Calculated properties

CdGaNO [Pca21], (100) surface, 11.6 Å film / DFT-HSE06 / E_surf 1.2 J/m2
hexagonal Tl3BO3 [P63/m] / DFT-r2SCAN / cell parameter a 9.320 angstrom / lattice parameter c 3.731 angstrom [experimental value: a = 9.275, c = 3.775 Å (diffraction)]
WRh6Sn [P4/mmm] / DFT-r2SCAN / cell parameter a 3.872 angstrom / lattice parameter c 7.783 angstrom
Ca2ScPd3 [P4/mmm], (101) surface, 9.6 Å film / DFT-r2SCAN / near-Fermi-level density of states (DOS, window half-width ≈ 0.2 eV) 0.570 states/eV per atom
monoclinic RbMgMnCl6(100) surface [C2], d_slab = 13.0 Å / DFT-HSE06 / VBM depth below vacuum 8.0 eV
tetragonal Fe8Co2Pd4CuNi [I4/mmm] / MACE-MPA-0 (machine-learned potential) / Hill shear modulus 62.09 GPa / Young's modulus (Voigt–Reuss–Hill average) 164.7 GPa / Γ-point frequency of the computational cell's topmost phonon branch 219.3 cm^-1 / mixing enthalpy with respect to P4/mmm Fe4CoPd2Ni and P4/mmm Fe4CoPd2Cu -0.446 meV per atom / polycrystalline Poisson's ratio ν (Hill average) 0.326 / aggregate compressional wave velocity VP 5.172 km s⁻¹
hexagonal Ca3SiO5 [P63mc], neutral vacancy on the Ca sublattice (V_Ca), 36 atoms/cell / r2SCAN+D3(BJ)-ATM / highest spin moment of any atom 0.599 Bohr magnetons
WMoS3Se [C2/m], sheet, 1 layer / r2SCAN+D3(BJ) (remark: doubtful) / electron affinity (EA) 3.9 eV
trigonal Mg3La3PdAu2 [P31m] / DFT-PBEsol / near-Fermi-level density of states (DOS, window half-width ≈ 0.4 eV) 0.848 states/eV per atom
kesterite Cu2ZnSnSe4, Y substitutional on Sn (Y_Sn), sublattice concentration 1/4 / DFT-r2SCAN / theoretical largest Eg near the Fermi energy 0.344 eV / theoretical highest occupied to lowest unoccupied eigenvalue gap 0.000 eV [experimental value: undoped Cu2ZnSnSe4 (I-4): band gap 1.04 eV]
Ti2NAs [P63/mmc], neutral N vacancy, 32-atom cell / r2SCAN+SOC / near-Fermi-level density of states (DOS, window half-width ≈ 0.4 eV) 0.478 states/eV per atom
Au, substitutional Zr (Zr_Au), sublattice concentration 1/27 / DFT-HSE06 / near-Fermi-level density of states (DOS, window half-width ≈ 0.4 eV) 0.316 states/eV per atom
cubic Rb3CoH6 [Fm-3m], neutral vacancy on the Rb sublattice (V_Rb) (12-fold site), 40-site supercell, all Δμ = 0 relative to the elemental phases / DFT-PBEsol / formation enthalpy 1.9 eV
β-SrHN(010) surface, d_slab = 5.8 Å / DFT-PBEsol / geometric slab thickness excluding atomic radii 5.057 angstrom / min. internuclear distance 1.041 angstrom
tetragonal Rb2VCl4Br2 [I4/mmm], Sr substitutional on Rb (Sr_Rb), sublattice concentration 1/8 / DFT-r2SCAN / near-Fermi-level density of states (DOS, window half-width ≈ 0.4 eV) 0.218 states/eV per atom / spin polarization near the Fermi level 99.82 % / total spin moment per cell 5 Bohr magnetons / highest spin moment of any atom 1.415 Bohr magnetons
hexagonal Ti2CoAl3 [P63/mmc] / DFT (LDA) / near-Fermi-level density of states (DOS, window half-width ≈ 0.4 eV) 1.065 states/eV per atom / spin polarization near the Fermi level 0.33 % / highest spin moment of any atom 0.387 Bohr magnetons
monoclinic Na4GaI5(100) surface [C2/m], d_slab = 13.1 Å / vdW-DF2 (remark: doubtful: it includes the strain energy of another functional's geometry) / E_surf 0.4 J/m2
A15 Mo3Ge [Pm-3n], As substituting for Mo, 1 in 24 / DFT-PBEsol / cell parameter a 4.913 angstrom / ⟨dNN⟩ (dopant site, 14-fold coordination) 2.877 angstrom / relative change in volume per atom 0.552 %
tetragonal SrPdRhGe2 [P4/nmm] / DFT-r2SCAN / near-Fermi-level density of states (DOS, window half-width ≈ 0.4 eV) 0.414 states/eV per atom
triclinic Zr2TiGeO8 [P1], neutral Ge on the Zr site (Ge_Zr) (site 1 of 2), 36-site supercell, all Δμ = 0 relative to the elemental phases / MACE-MPA-0 (machine-learned potential) / formation enthalpy 5.5 eV
monoclinic Cd3Hg2ZnTe6 [Pm], neutral interstitial Te (Te_i), 24-site supercell, all Δμ = 0 relative to the elemental phases / DFT-HSE06 (remark: doubtful: it includes the strain energy of another functional's geometry) / formation enthalpy 1.9 eV
monoclinic Fe3Co2Ga [C2/m] / MACE-MPA-0 (machine-learned potential) (remark: doubtful: the cell and its end members may not have kept one structure) / mixing enthalpy with respect to C2/m Co5Ga and C2/m Fe5Ga -18.11 meV per atom
tetragonal YRhAu2 [I-4m2] / DFT-PBEsol / formation energy from the elements -0.6 eV per atom
monoclinic Sc4PAsSb2 [P2/m], Te substitutional on As (Te_As), sublattice concentration 1/4 / DFT-r2SCAN / cell parameter a 6.897 angstrom / cell length b 3.978 angstrom / lattice parameter c 7.005 angstrom / ⟨dNN⟩ (dopant site, 6-fold coordination) 2.895 angstrom / relative change in volume per atom 1.451 %
tetragonal Zr4TiC5(110) surface [I4/mmm], d_slab = 9.2 Å / PET-OMat-S (machine-learned potential) / E_surf 1.5 J/m2
rhombohedral CdCN2 [R-3m], Al substitutional on Cd (Al_Cd), sublattice concentration 1/8 / DFT (LDA) (remark: doubtful: it includes the strain energy of another functional's geometry) / substitution energy E_sub -1.9 eV
HgZn4Te5 [Imm2] / DFT-PBEsol / transverse wave speed cT in a polycrystalline solid 1.858 km s⁻¹ / θD^el 201.0 K
monoclinic Tl4ZrSe4 [C2/m], sheet, 1-layer / rev-vdW-DF2 / formation energy from the elements -0.6 eV per atom
tetragonal Ti2TaFe [I4/mmm] / DFT-r2SCAN / cell parameter a 4.300 angstrom / lattice parameter c 13.42 angstrom / D_calc 8.901 g/cm3 / average distance from each atom to its closest neighbor 2.669 angstrom / average distance from Ti to its 13 nearest neighbors 2.896 angstrom
orthorhombic Ga2BN3 [Imm2], neutral Ga on the B site (Ga_B), 30-site supercell, all Δμ = 0 relative to the elemental phases / WC (remark: doubtful: it includes the strain energy of another functional's geometry) / formation enthalpy 1.3 eV
trigonal La2Pd6B(0001) surface [P-3m1], d_slab = 5.3 Å / DFT-r2SCAN / E_surf 0.8 J/m2
monoclinic W4MoS6Te4 [Cm], sheet, thickness of 2 layers / HISS+SOC / theoretical Eg^dir 1.079 eV